Calculated properties

MgZn2Te3 (P3m1, trigonal), under biaxial strain of +1.6% in the (11-20) plane | r2SCAN meta-GGA | volume 30.8 Å^3/atom
Nb2AsP (Pc, monoclinic), +0.75% [001] uniaxial strain | MACE-MPA-0 (machine-learned potential) | volume 16.6 Å^3/atom
InGaAl2N4 (P-42m) | MACE-MPA-0+D3(BJ) (machine-learned potential) | volume 11.8 Å^3/atom
alpha-Sc | PBEsol+SOC | volume 23.6 Å^3/atom; vs expt.: volume 24.97 Å³/atom (diffraction)
Sc2Au2O3Se3 (C2, monoclinic), -1% [100] uniaxial strain | GGA-PBEsol | volume 17.6 Å^3/atom
PtCoNiAl (P4mm, tetragonal) | GGA-PBEsol | volume 12.1 Å^3/atom
Hg2Mn2N (Cmmm, orthorhombic) | GGA-PBE | volume 18.0 Å^3/atom
Ga3Se2S (Cm, monoclinic) | DFT-LDA | volume 22.8 Å^3/atom
ZrNb3C4 (R-3m, rhombohedral) | GGA-PBEsol | volume 11.4 Å^3/atom
Al4TeSeP2 (Fmm2, orthorhombic), P = 3 GPa | DFT-LDA | volume 19.3 Å^3/atom
α-GaN | GGA-PBEsol | volume 11.4 Å^3/atom; vs expt.: volume 11.52 Å³/atom (diffraction)
TaNbRu2 (P4/mmm, tetragonal), under biaxial strain of +0.8% in the (001) plane | GGA-PBEsol | volume 15.6 Å^3/atom
SnSi7 (P-43m, cubic) | r2SCAN meta-GGA | volume 21.7 Å^3/atom
Co2PtSi6 (Immm), -2.25% biaxial strain in the (100) plane | PET-OMat-S (machine-learned potential) | volume 13.6 Å^3/atom
Ga5AsSb4 (R3m, rhombohedral), under biaxial strain of +1% in the (10-10) plane | PET-MAD-S 1.6 (machine-learned potential) | volume 28.1 Å^3/atom
Ti5Al2C3 (R-3m, rhombohedral) | DFT-LDA | volume 12.6 Å^3/atom
Ti3SnC4 (P-43m, cubic) | r²SCAN+SOC | volume 13.8 Å^3/atom
CaSnO3 (R-3, rhombohedral), P = 9 GPa | rigid-ion Morse (force field) | volume 12.6 Å^3/atom; vs expt.: CaSnO3 (R-3) at ambient pressure: volume 13.29 Å³/atom (diffraction)
GeSi2 (P3m1, trigonal) | MACE-MPA-0 (machine-learned potential) | volume 21.4 Å^3/atom
Ba2ZnSeO6 (Fm-3m) | GGA-PBE | volume 13.3 Å^3/atom
Ni4SiGe3 (Pm, monoclinic), under biaxial strain of -1.6% in the (100) plane | GGA-PBEsol | volume 12.6 Å^3/atom
ZrNbF6 (Fm-3m, cubic), under biaxial strain of -1.5% in the (001) plane | GGA-PBEsol | volume 17.0 Å^3/atom
Ti3GeO8 (Cm, monoclinic), under biaxial strain of -3% in the (100) plane | GGA-PBEsol | volume 11.0 Å^3/atom
SbI3 (P63) | DFT-LDA (remark: doubtful) | volume 37.6 Å^3/atom; vs expt.: SbI3 (R-3): volume 42.20 Å³/atom (diffraction)
NiWMo2 (Cmm2), -0.8% uniaxial strain along [100] | PET-OMAD-S (machine-learned potential) | volume 14.2 Å^3/atom
Cu4BN2Cl (P4/mmm, tetragonal) | PET-MAD-S 1.6 (machine-learned potential) | volume 12.0 Å^3/atom
alpha-quartz SiO2 (P3221) | RPBE | volume 14.0 Å^3/atom; vs expt.: volume 12.56 Å³/atom (diffraction)
Pb2SSe (P2_1/m, monoclinic), +1.2% [001] uniaxial strain | GGA-PBE | volume 28.7 Å^3/atom
In6MoO12 (R-3, rhombohedral) | GGA-PBEsol | volume 12.3 Å^3/atom
WZr2SnS8 (C2/m) | GGA-PBEsol | volume 22.4 Å^3/atom
CuZr (Cm, monoclinic) | PET-MAD-S 1.6 (machine-learned potential) | volume 17.4 Å^3/atom
CuCdS2 (P-4m2, tetragonal), P = 2 GPa | GGA-PBE | volume 21.0 Å^3/atom